Simulation summary

| formula | space group | case | functional | remark | result | observed |
|---|---|---|---|---|---|---|
| CuRuW | I4mm | biaxial ε∥ = +2%, (110) plane | r²SCAN | - | out-of-plane strain normal to (110) -1.198 % | - |
| AuK5As2 | R-3m | - | PBEsol | - | minimum optical phonon frequency ω_min at the Γ point (imaginary modes negative) 48.96 cm-1 | - |
| C10H10Br4N2Pt | C2/m | - | rVV10 | - | cell volume per atom 12.7 Å³ per atom | - |
| Li2InGaSe4 | I-42m | - | GW (G₀W₀@r2SCAN) | - | calculated direct gap Eg,dir 2.110 eV | - |
| ilmenite-type VCuO3 | R-3 | - | HSE06 | - | calculated electronic band gap 1.69 eV | - |
| NiPt3Co4 | Immm | - | PBEsol | - | cell volume per atom 12.3 Å³ per atom | - |
| TiAg5 | P4/mmm | - | r²SCAN | - | density 9.390 g/cm³; average nearest-neighbor distance ⟨dNN⟩ 2.891 Å; cell length a 2.916 Å; c-axis length 12.21 Å; average of the 12 shortest interatomic distances from the Ti site 2.900 Å | - |
| Mg3Zn3S2Se4 | P3m1 | at 4 GPa | WC | - | harmonic mean of the directional hole effective masses 0.430 m₀ | - |
| ZnHg2S2Se | C2 | - | PBEsol | - | isotropic shear modulus μ (Hill approximation) 17.34 GPa; E_Hill 44.48 GPa; νH 0.282; aggregate compressional wave velocity VP 2.745 km s⁻¹; transverse elastic wave velocity in the polycrystal 1.512 km s⁻¹ | - |
| CdAu3 | I4/mmm | +2% [110] uniaxial strain | BEEF-vdW | - | cell volume per atom 19.3 Å³ per atom | unstrained CdAu3 (P4/mmm): volume 17.46 Å³/atom (diffraction) |
| ZrPb2O2Se2 | I4/mmm | +2% [110] uniaxial strain | PBEsol | - | cell volume per atom 20.2 Å³ per atom | - |
| In3Pd2Y | P6/mmm | - | PET-OMAD-S (machine-learned potential) | - | formation energy per atom -0.56 eV per atom | - |
| Sn2Se3 | R-3m | - | r2SCAN+rVV10 | - | cell length a 3.990 Å; c-axis length 28.29 Å; density 6.060 g/cm³; average nearest-neighbor distance ⟨dNN⟩ 2.777 Å | - |
| InHf2P | P6_3/mmc | biaxial ε∥ = -0.75%, (0001) plane | SCAN+rVV10 | - | N(E) within ~0.2 eV of EF 0.276 states/eV per atom | - |
| SnHf3 | Pm-3n | - | r²SCAN | - | K0 118 GPa | - |
| Pb2Ba3Si2 | Immm | - | PET-OMat-S (machine-learned potential) | - | minimum optical phonon frequency ω_min at the Γ point (imaginary modes negative) -39.62 cm-1 | - |
| In3CuLu4 | P4/mmm | +2.4% (001) biaxial strain, out-of-plane dimension fixed | PBEsol | - | average in-plane stress (tensile positive) 3.355 GPa | - |
| NbLi7O6 | R3 | biaxial ε∥ = +2%, (11-20) plane | HSE06@PBE | - | calculated electronic band gap 5.75 eV | - |
| CuCdO2 | I-42d | - | HSE06 | - | calculated electronic band gap 0.00 eV | - |
| CaCsSbCl6 | P312 | biaxial ε∥ = +1%, (0001) plane | HSE06 | - | cell volume per atom 37.5 Å³ per atom | - |
| InCo2MnN | P4/mmm | -1.6% [001] uniaxial strain | r²SCAN | doubtful | strain energy 3.304 meV/atom; uniaxial stress (+ tensile, − compressive) -5.611 GPa | - |
| Sn4Ti5Hf | P4/m | - | mBEEF | - | N(E) within ~0.2 eV of EF 0.862 states/eV per atom | - |
| ZnHgCd4S6 | P3m1 | using the Cd4HgZnSe6 cell parameters | Stillinger-Weber (force field) | - | isotropic shear modulus μ (Hill approximation) 33.25 GPa; E_Hill 80.66 GPa; C11 95.60 GPa; C12 26.05 GPa; C13 20.72 GPa; C33 95.59 GPa | - |
| LiNaBi2Se4 | P2/m | - | PBEsol | - | isotropic shear modulus μ (Hill approximation) 22.96 GPa; E_Hill 57.51 GPa; νH 0.252; aggregate compressional wave velocity VP 3.306 km s⁻¹; transverse elastic wave velocity in the polycrystal 1.902 km s⁻¹ | - |
| La2Cu2PbSn | P-6m2 | -1.6% biaxial strain in the (0001) plane | LDA | - | N(E) within ~0.2 eV of EF 0.398 states/eV per atom; strain energy 6.046 meV/atom; average in-plane stress (tensile positive) -2.595 GPa | - |
| BiScS3 | R3c | biaxial ε∥ = -2%, (0001) plane | r²SCAN | - | calculated direct gap Eg,dir 1.828 eV | - |
| TaCr3Cu2S8 | R-3m | ↑↑ spin arrangement | HSE06 | - | calculated electronic band gap 0.00 eV | - |
| NiIr2Ti | I-4m2 | - | PBEsol | without LO-TO splitting | highest Γ-point phonon frequency 237 cm-1 | - |
| Zr4MgSr3O12 | P-42m | - | rigid-ion Morse (force field) | - | minimum optical phonon frequency ω_min at the Γ point (imaginary modes negative) -139.1 cm-1 | - |
| AlGaSb2 | P-4m2 | P-4m2 ordering, 67% unlike pairs | r2SCANh | doubtful: it includes the strain energy of another functional's geometry | ΔE relative to the P-4m2 ordered structure (22% unlike pairs) 2.190 meV/atom | - |
| Ce2Pd4CuGa3 | P-4m2 | - | r²SCAN | doubtful | formation energy per atom -0.74 eV per atom | - |
| TiWCa2O6 | C2/m | - | HSE06 | - | N(E) within ~0.2 eV of EF 0.284 states/eV per atom; isotropic shear modulus μ (Hill approximation) 81.71 GPa; E_Hill 215.1 GPa; νH 0.316; aggregate compressional wave velocity VP 7.193 km s⁻¹; transverse elastic wave velocity in the polycrystal 3.730 km s⁻¹ | - |